orthorhombic InGa$_{2}$P$_{3}$ (#44), silicon at the phosphorus position (SiP) (next to 2 Ga and 2 In), doped with 6.67% silicon, biaxially strained by -1% in the ordered crystal's own (001) plane
functional: r²SCAN
computed largest gap near E$_{F}$: 1.513 eV
computed E$_{LUMO}$ − E$_{HOMO}$: 0.000 eV

tetragonal BiFeO$_{2}$S (#99), neutral bismuth-on-iron antisite defect (BiFe), 30-atom simulation cell
functional: HSE
computed largest gap near E$_{F}$: 1.423 eV
computed E$_{LUMO}$ − E$_{HOMO}$: 1.423 eV
total spin magnetic moment of the cell: 5 μ_B
highest spin moment of any atom: 3.825 μ_B

rhombohedral Al$_{3}$B$_{2}$P$_{2}$As$_{3}$ (#160)
functional: GGA-PBE
computed largest gap near E$_{F}$: 0.626 eV
computed E$_{LUMO}$ − E$_{HOMO}$: 0.626 eV

GeSi2O6 (C2), In substituting for Ge, 1 in 4
functional: HSE
computed largest gap near E$_{F}$: 5.359 eV
computed E$_{LUMO}$ − E$_{HOMO}$: 0.000 eV
total spin magnetic moment of the cell: 1 μ_B
highest spin moment of any atom: 0.172 μ_B

tetragonal Pb$_{2}$SeTe (#99), neutral lead vacancy (VPb) (next to 2 Se and 4 Te), 32-atom simulation cell
functional: LDA
computed largest gap near E$_{F}$: 0.320 eV
computed E$_{LUMO}$ − E$_{HOMO}$: 0.000 eV
experiment: undoped PbSe0.5Te0.5 (alloy, Fm-3m): band gap 0.3 eV (300 K, optical gap)

HfZrBr8 (P2), neutral Br vacancy (site 4 of 4), 30-atom cell
functional: PBE+D3(BJ)
computed largest gap near E$_{F}$: 2.179 eV
computed E$_{LUMO}$ − E$_{HOMO}$: 0.298 eV

monoclinic Ga$_{4}$Al$_{4}$P$_{3}$As$_{5}$ (#6), neutral gallium vacancy (VGa) (site 4 of 4), 32-atom simulation cell
functional: r²SCAN
computed largest gap near E$_{F}$: 1.296 eV
computed E$_{LUMO}$ − E$_{HOMO}$: 0.000 eV

SnGeSi4N8 (Pm), neutral N vacancy (site 3 of 8), 28-atom cell
functional: HSE
remark: doubtful
computed largest gap near E$_{F}$: 1.306 eV
total spin magnetic moment of the cell: 0.000 μ_B
highest spin moment of any atom: 0.000 μ_B

LiPbOI (C2/m), neutral I interstitial, 24-atom cell
functional: PW91
computed largest gap near E$_{F}$: 1.832 eV
computed E$_{LUMO}$ − E$_{HOMO}$: 0.281 eV

monoclinic SnSi$_{5}$Ge$_{6}$ (#6)
functional: GGA-PBEsol
computed largest gap near E$_{F}$: 0.217 eV
computed E$_{LUMO}$ − E$_{HOMO}$: 0.217 eV

rhombohedral Cd$_{2}$SeTe (#160), gold at the cadmium position (AuCd) (next to 3 Se and 1 Te), 1 in every 14 substituted
functional: GGA-PBE
computed largest gap near E$_{F}$: 0.235 eV
computed E$_{LUMO}$ − E$_{HOMO}$: 0.000 eV

rhombohedral LaYAl$_{2}$O$_{6}$ (#155)
functional: r²SCAN+rVV10
computed largest gap near E$_{F}$: 5.030 eV
computed E$_{LUMO}$ − E$_{HOMO}$: 5.030 eV

trigonal SiGe (#156)
functional: MS2
computed largest gap near E$_{F}$: 0.586 eV
computed E$_{LUMO}$ − E$_{HOMO}$: 0.586 eV
experiment: Si0.5Ge0.5 (alloy, amorphous): optical gap 1.43 eV (film, hydrogenated a-Si,Ge:H, about 50 at.% Ge, magnetron sputtered, Tauc plot)

tetragonal SnSi$_{4}$C$_{5}$ (#82), neutral tin-on-silicon antisite defect (SnSi), 30-atom simulation cell
functional: HSE
computed largest gap near E$_{F}$: 2.417 eV
computed E$_{LUMO}$ − E$_{HOMO}$: 2.417 eV

tetragonal SrPbHfTiO$_{6}$ (#82), vanadium at the titanium position, 1 in every 4 substituted
functional: PBE0
computed largest gap near E$_{F}$: 1.905 eV
computed E$_{LUMO}$ − E$_{HOMO}$: 0.000 eV
total spin magnetic moment of the cell: 1 μ_B
highest spin moment of any atom: 0.827 μ_B

rhombohedral Mg$_{4}$TeSe$_{3}$ (#160), bromine at the selenium position (BrSe) (site 1 of 3), (0001) biaxial strain ε$_{∥}$ = -3% (ordered-cell indexing), 1 of 12 sublattice sites
functional: GGA-PBE
computed largest gap near E$_{F}$: 1.090 eV
computed E$_{LUMO}$ − E$_{HOMO}$: 0.000 eV